How well do first-principles methods describe Pu(SO4)(TeO3) (P21/c)?

Volume. Experiment gives 13.15 Å³/atom (100 K, diffraction). Calculations give 13 Å³/atom with r2SCAN+rVV10.